Calculated properties

Fe2Co3 (space group I4/mmm), (001) surface, 21.3 Å film by DFT (PBEsol) → density of states within about 0.2 eV of the Fermi energy 0.721 states/eV per atom, spin polarization around the Fermi energy -58.33 %, maximum site-projected spin moment 2.731 Bohr magnetons
TiMoAl6 (space group C2/m) by EAM (force field) (remark: doubtful: it relaxed to a cell whose proportions differ from the given one's by over 8%) → mean atomic volume 17.0 A^3/atom
ordered In0.4Al0.6As0.8Sb0.2 (space group No. 160) by DFT (PBEsol) → formation energy from the elements -0.26 eV/atom
wurtzite ZnO(10-10), 5.6-Å-thick slab by DFT (LDA) (remark: doubtful: it includes the strain energy of another functional's geometry) → surface energy γ 1.02 J/m^2
NaCl-type SrS(0 0 1), 8.9-Å-thick slab by HSEsol → calculated electronic band gap 3.35 eV [experiment: bulk SrS (Fm-3m): band gap 4.32 eV (an indirect gap, at an unstated temperature)]
CaHf2O5 (space group Cmcm), H substituting for O (next to 2 Ca and 2 Hf), 1 in 20 by DFT (LDA) → total magnetic moment per cell 0.998 Bohr magnetons, maximum site-projected spin moment 0.136 Bohr magnetons
ZrN, thin (10-10)-oriented layer, thickness ≈ 11 Å, P substituted for the outermost N by DFT (PBEsol) (remark: doubtful) → density of states within about 0.2 eV of the Fermi energy 0.359 states/eV per atom
Pd2SeS3 (space group Pc) by DFT (r2SCAN) → density of states within about 0.4 eV of the Fermi energy 0.119 states/eV per atom
ordered Mg0.5Cd0.5Al1.5Ga0.5O4 (space group No. 160) by MACE-MPA-0+D3(BJ) (machine-learned potential) → G_VRH 71.68 GPa, Young's modulus (Voigt–Reuss–Hill average) 189.6 GPa, maximum phonon frequency at Γ (simulation cell) 785.5 cm⁻¹, mixing energy relative to MgCdGa4O8 and MgCdAl4O8 in the F-43m structure 3.608 meV per atom
TiSiC2 (space group No. 156) by DFT (PBE) (remark: without LO-TO splitting) → highest Γ-point phonon frequency 806 cm⁻¹
Li3AlGa2O6 (space group No. 12) by DFT (PBEsol) → formation energy from the elements -2.15 eV/atom
SnGe2(10-11) (space group No. 164), film thickness: 3.5 Å, termination: H by DFT (r2SCAN) → IP 4.61 eV
YNi2Si2(1 0 0) (space group No. 139), 3.9-Å-thick slab by DFT (PBEsol) → WF 4.32 eV
α-cristobalite GeO2 (space group No. 92) by PET-MAD-S 1.6 (machine-learned potential) → mean atomic volume 14.7 A^3/atom [experiment: GeO2 (P42/mnm): volume 9.20 Å³/atom (diffraction)]
LiOH, two-dimensional crystal by PBE+D3(BJ) → CBM depth below vacuum 0.59 eV
CdHgSSe (space group R3m), (11-20) surface, 6.4 Å film by PET-OMat-S (machine-learned potential) → surface energy γ 0.24 J/m^2